DFT results

TlFe$_{2}$Te$_{3}$ in Cmcm, orthorhombic by v2-sregTM -> D(E) averaged from about 0.4 eV below to about 0.4 eV above E$_{F}$ 0.661 states/eV per atom, spin polarisation of the electronic states near the Fermi level -0.61 %, maximum local spin moment 2.085 Bohr magnetons
InPd$_{6}$Cr in P4/mmm, tetragonal, +1% uniaxial strain along [100] by DFT-r2SCAN -> magnetic moment per atom 0.0 μB/atom
MgCdSi2As4 in I-4 by DFT-HSE06 -> calculated bandgap 1.9 eV
Ga$_{2}$Ru$_{3}$B$_{2}$ in Cmmm, orthorhombic by optB88-vdW -> D(E) averaged from about 0.2 eV below to about 0.2 eV above E$_{F}$ 0.491 states/eV per atom
Rh4InAl3 in P4/mmm, -2% biaxial strain in the (001) plane by DFT-r2SCAN -> D(E) averaged from about 0.2 eV below to about 0.2 eV above E$_{F}$ 0.278 states/eV per atom, strain energy E$_{s}$ 4.375 meV per atom, ⟨σ$_{∥}$⟩ (tension positive) -3.312 GPa
C$_{6}$H$_{16}$Al$_{2}$Cl$_{4}$N$_{2}$ in P$\bar{1}$, triclinic by rVV10 -> average volume per atom 11 Å³/atom
C$_{12}$H$_{4}$F$_{4}$Cl$_{2}$O$_{2}$ in P$\bar{1}$, triclinic by r²SCAN+D3(BJ) -> lattice parameter a 5.661 angstrom, unit-cell parameter b 5.698 angstrom, c-axis length 9.393 angstrom, crystallographic density D$_{x}$ 1.832 g/cm3, average nearest-neighbor distance 1.267 angstrom, shortest C nearest-neighbour distance 1.082 angstrom
wolframite-type magnesium wolframate in P2/c, monoclinic, -0.5% biaxial strain in the (001) plane by DFT-HSE06 -> calculated bandgap 4.9 eV; vs measured: MgWO4 (P2/c): optical gap 4.17 eV (at an unstated temperature, by ultraviolet–visible spectroscopy, on a sample made by solid-state reaction)
bismuth oxyselenide in I4/mmm, tetragonal, -0.8% uniaxial strain along [100] by HLE17 -> effective mass of electrons 0.21 m₀; vs measured: unstrained Bi2O2Se (body-centred tetragonal, I4/mmm): electron mass 0.14 m_e (single crystal, in the basal plane, 10 K, ARPES)
AuKSe$_{2}$O$_{8}$ in P$\bar{1}$, triclinic by WC (remark: doubtful: it includes the strain energy of another functional's geometry) -> formation energy -0.7 eV atom⁻¹
GaW$_{3}$C$_{2}$ in P6$_{3}$/mmc, hexagonal by PET-OMAD-S (machine-learned potential) (remark: without LO-TO splitting) -> top zone-centre optical mode 754 cm⁻¹
Ta2NbRe4 in C2/m by DFT-HSE06 -> average volume per atom 16 Å³/atom
MgSb2O6 in P-421m, on the lattice of MgBi2O6 by DFT-r2SCAN -> G$_{VRH}$ 66.12 GPa, aggregate Young's modulus Y (VRH) 156.0 GPa, elastic constant C$_{11}$ 132.0 GPa, elastic constant C$_{12}$ 37.96 GPa, elastic constant C$_{13}$ 51.84 GPa
ordered TlBr$_{0.8}$I$_{0.2}$ in C2/m, monoclinic, +1.5% biaxial strain in the (001) plane by DFT-r2SCAN (remark: doubtful) -> hole eff. mass (directional harmonic avg.) 0.442 m₀
ReRb$_{2}$F$_{6}$ in P$\bar{3}$m1, trigonal by DFT-HSE06 -> maximum local spin moment 1.526 Bohr magnetons
ordered Al$_{0.5}$In$_{0.5}$B$_{4}$P$_{3}$Sb$_{2}$ in Pm, monoclinic, +1% uniaxial strain along [010] by PET-OMat-S (machine-learned potential) -> average volume per atom 17 Å³/atom